Computed values

formula  symmetry  case  theory  result  observed
ScMnAsO  P4/nmm  spins 90° spiral  GGA-PBEsol  largest spin moment on one atom 1.965 μB  -
Ba3Zn2Sn4  C2/m, no. 12  +1% (001) biaxial strain  r²SCAN  longest distance from Sn to its first shell of neighbours 2.927 Å; strain normal to the (001) plane -0.473 %  -
C28H20F4N6  P21/m  at 3 GPa  rVV10  volume 9 Å³/atom  C28H20F4N6 (P21/m) at ambient pressure: volume = 10.20 Å³/atom (100 K, diffraction)
ordered Cd0.8Hg0.2S0.8Te0.2  Imm2, no. 44  -  PET-OMAD-S (machine-learned potential)  energy of formation -0.5 eV/atom  -
ZrZn2Sb  I-4m2, no. 119  -  MS-PBEl  density of states within about 0.2 eV of the Fermi level 0.350 states/eV per atom; mean Fermi velocity 5.614 10⁵ m/s  -
Ti2RuNi2Ga5  P4/mmm, no. 123  -  PET-OMat-S (machine-learned potential)  elastic constant C44 84.86 GPa; Poisson's ratio (Hill average) 0.306; longitudinal speed of sound in a polycrystal 5.250 km/s; transverse speed of sound in a polycrystal 2.775 km/s; elastic Debye temperature 382.0 K  -
LaTlTe2  R-3m, no. 166  -  r²SCAN  elastic Debye temperature 159.9 K  -
GaSiO3  P-31m  -  r²SCAN  energy of formation -2.5 eV/atom  -
TiNi4S4  I-42m, no. 121  -  PBEsol+DMFT  largest lasting moment of a d shell in the paramagnet 0.296 μB; largest instantaneous moment of a d shell 1.558 μB; mass enhancement of the quasiparticles 1.900  -
Ti8C2N3  C2/m, no. 12  -  PET-OMat-S (machine-learned potential)  shear modulus (Hill average) 93.96 GPa; Young's modulus (Hill average) 238.4 GPa; Poisson's ratio (Hill average) 0.269; longitudinal speed of sound in a polycrystal 7.880 km/s; transverse speed of sound in a polycrystal 4.432 km/s; elastic Debye temperature 641.5 K  -
LaHfSbO6  P312, no. 149  -0.5% (11-20) biaxial strain  r²SCAN  strain normal to the (11-20) plane 0.456 %  -
ordered Cs2GeCl2I0.5Br1.5  Amm2, no. 38  -  MGGAC  refractive index at 193 nm 1.623  -